Calculated properties

[PBEsol] GaYSc6N8 [P-1] (remark: doubtful: it relaxed to a cell whose proportions differ from the given one's by over 8%): mean atomic volume = 11 A^3/atom
[SevenNet-0 (machine-learned potential)] M'-type yttrium orthotantalate: mean atomic volume = 13 A^3/atom; vs experimental value: volume = 12.21 Å³/atom (diffraction)
[r2SCAN] Hf4ZrN5 [Immm]: mean atomic volume = 12 A^3/atom
[PET-OMat-S (machine-learned potential)] Al2NiRh [P4/mmm]: mean atomic volume = 13 A^3/atom
[MACE-MPA-0 (machine-learned potential)] SnTiSr2O6 [P4/mmm]: mean atomic volume = 13 A^3/atom
[PBE] ilmenite-type sodium metaniobate: mean atomic volume = 13 A^3/atom; vs experimental value: volume = 12.83 Å³/atom (diffraction)
[PBE] Ga3AlP4 [I-42m]: mean atomic volume = 21 A^3/atom
[PET-OMat-S (machine-learned potential)] SnCuMn2 [Ama2]: mean atomic volume = 15 A^3/atom
[PET-OMat-S (machine-learned potential)] CaMgGe2Si2 [R3m]: mean atomic volume = 22 A^3/atom
[PET-OMAD-S (machine-learned potential)] CaAsP2 [C2/m]: mean atomic volume = 20 A^3/atom
[vdW-DF-cx] ε-molybdic oxide: mean atomic volume = 13 A^3/atom; vs experimental value: MoO3 (Pnma): volume = 12.69 Å³/atom (diffraction)
[PBEsol] ordered HgS0.5Se0.5 [P3m1]: mean atomic volume = 27 A^3/atom
[PBE] In4S4TeSe [P1]: mean atomic volume = 25 A^3/atom
[SevenNet-l3i5 (machine-learned potential)] ScAl2N3 [P-3m1]: mean atomic volume = 11 A^3/atom
[PET-MAD-S 1.6 (machine-learned potential)] ordered CaTe0.5Se0.5 [P4/mmm]: mean atomic volume = 29 A^3/atom
[SevenNet-0 (machine-learned potential)] zinc metasilicate ilmenite: mean atomic volume = 9 A^3/atom; vs experimental value: ZnSiO3 (C2/c): volume = 11.05 Å³/atom (diffraction)
[MACE-MPA-0 (machine-learned potential)] HfTa2C3 [P-3m1]: mean atomic volume = 12 A^3/atom
[revPBE] ordered Zn0.5Cd0.5O [P-4m2]: mean atomic volume = 15 A^3/atom
[MACE-MPA-0 (machine-learned potential)] NbTaN [P31m]: mean atomic volume = 14 A^3/atom
[PBE] Ti2CdZnO6 [R3]: mean atomic volume = 11 A^3/atom
[rev-vdW-DF2] MgO [P4/mmm]: mean atomic volume = 16 A^3/atom; vs experimental value: MgO (Fm-3m): volume = 9.33 Å³/atom (diffraction)
[PBEsol] ordered Si0.5Ge0.5 [Pm]: mean atomic volume = 22 A^3/atom
[Stillinger-Weber (force field)] ZnCd3TeSe3 [R3m]: mean atomic volume = 28 A^3/atom
[PET-OMat-S (machine-learned potential)] Mg4SSeTe2 [Pm]: mean atomic volume = 29 A^3/atom
[PET-MAD-S 1.6 (machine-learned potential)] cubic indium monophosphide [F-43m]: mean atomic volume = 26 A^3/atom; vs experimental value: volume = 25.27 Å³/atom (diffraction)
[PET-MAD-S 1.6+D3(BJ) (machine-learned potential)] GaCu2BSe4 [I-4]: mean atomic volume = 19 A^3/atom
[PBEsol] Mo2CaBaO8 [I-4]: mean atomic volume = 15 A^3/atom
[LDA] CSi11 [C2] (remark: doubtful: it relaxed to a cell whose proportions differ from the given one's by over 8%): mean atomic volume = 18 A^3/atom
[SevenNet-l3i5+D3(BJ) (machine-learned potential)] Sb2Se3 (antimony(III) selenide) [Pnma]: mean atomic volume = 26 A^3/atom; vs experimental value: volume = 26.92 Å³/atom (diffraction)
[PET-OMat-S (machine-learned potential)] MgGaN [P4/nmm]: mean atomic volume = 13 A^3/atom
[PBE] Ti12Al3InN4 [Im-3m]: mean atomic volume = 14 A^3/atom
[PBEsol] Al4GaAsP4 [I-4]: mean atomic volume = 21 A^3/atom